First-principles data

Compound & Symmetry & Case & Functional & Formation energy [eV/atom] & experiment \\
\hline
monoclinic Al$_{4}$O$_{12}$Ru$_{3}$ & P2$_{1}$/c & - & r²SCAN & -2.28 & - \\
orthorhombic LiMnO$_{2}$ & - & - & HSE & -2.05 & formation enthalpy -839.4 kJ/mol (powder, 300 K) \\
monoclinic Bi$_{2}$Hg$_{3}$P$_{4}$ & Pm & - & r2SCAN+rVV10 & 0.04 & - \\
triclinic Ba$_{3}$Cu$_{2}$Se$_{4}$Sr & P1 & non-spin-polarized & r²SCAN & -1.85 & - \\
orthorhombic CdMn$_{3}$Se$_{4}$ & Pmma & - & r2SCAN+rVV10 & -0.84 & - \\
tetragonal Ba$_{3}$Ca$_{2}$O$_{5}$ & P4 & - & r²SCAN & -2.84 & - \\
trigonal Na$_{3}$Os$_{5}$Pb$_{2}$ & P$\bar{3}$m1 & - & r²SCAN & -0.04 & - \\
monoclinic InO$_{5}$TiY & C2/c & - & r²SCAN & -3.02 & - \\
orthorhombic B$_{2}$C$_{2}$Mo$_{3}$Zr & Amm2 & - & r²SCAN & -0.49 & - \\
monoclinic Fe$_{2}$PdS$_{4}$ & Cm & - & r2SCAN+rVV10 & -0.41 & - \\
tetragonal MgO$_{6}$Sr$_{2}$W & - & - & r²SCAN & -3.02 & - \\
MgZn2Be2Te5 & P1 & - & r2SCAN+rVV10 & -0.58 & - \\